BeSiCO (Amm2, No. 38) / GGA-PBEsol / density ρ: 2.952 g/cm^3 / average nearest-neighbour interatomic distance: 1.744 Å / unit-cell edge length a: 6.100 Å / lattice parameter b: 6.025 Å / c-axis lattice parameter: 7.972 Å
GaSbSeTe2, two-dimensional structure / GGA-PBEsol (remark: doubtful) / conduction band minimum below the vacuum level: 5.01 eV
InGaAl2O6 (R3, No. 146) / GGA-PBE / bulk modulus K: 191 GPa
Cd2Zn8S8TeSe (Pm, No. 6), [100] axis strained uniaxially by +1.5% / GGA-PBEsol / theoretical electronic band gap: 0.49 eV
CaTe (P63/mmc) / PET-OMat-S (machine-learned potential) / lowest zone-center optical phonon frequency (negative if imaginary): 79.64 1/cm
dhcp Al (P63/mmc, No. 194) / r2SCAN+rVV10 / mean atomic volume: 15.8 Å³ per atom; vs expt.: Al (Fm-3m): volume = 16.41 Å³/atom (diffraction)
Sr2HfZrO6 (P4/mbm, No. 127), ε_biax = +2.4% in the (001) plane, all other strains zero / HSE06@PBE / theoretical electronic band gap: 5.47 eV
Nb2WMoS8 (P-6m2) / rev-vdW-DF2 (remark: doubtful) / electronic density of states near the Fermi level (within about 0.4 eV): 0.361 states/eV per atom
Mn2FePtNi12 (Pmmm, No. 47) / DFT-LDA (remark: doubtful: it includes the strain energy of another functional's geometry) / formation energy: -0.02 eV/atom
Ge3Sb4 (P63/m, No. 176) / PET-OMAD-S (machine-learned potential) / bulk modulus K: 29 GPa
RbSnBr3 (Pm-3m, No. 221), at a pressure of 2 GPa / PET-OMat-S (machine-learned potential) / mean atomic volume: 37.2 Å³ per atom
Nb2HfCN2 (I4/mmm, No. 139) / GGA-PBE / density ρ: 9.898 g/cm^3 / average nearest-neighbour interatomic distance: 2.223 Å / unit-cell edge length a: 3.183 Å / c-axis lattice parameter: 13.39 Å / Nb-site bond length averaged over the 6 nearest neighbours: 2.244 Å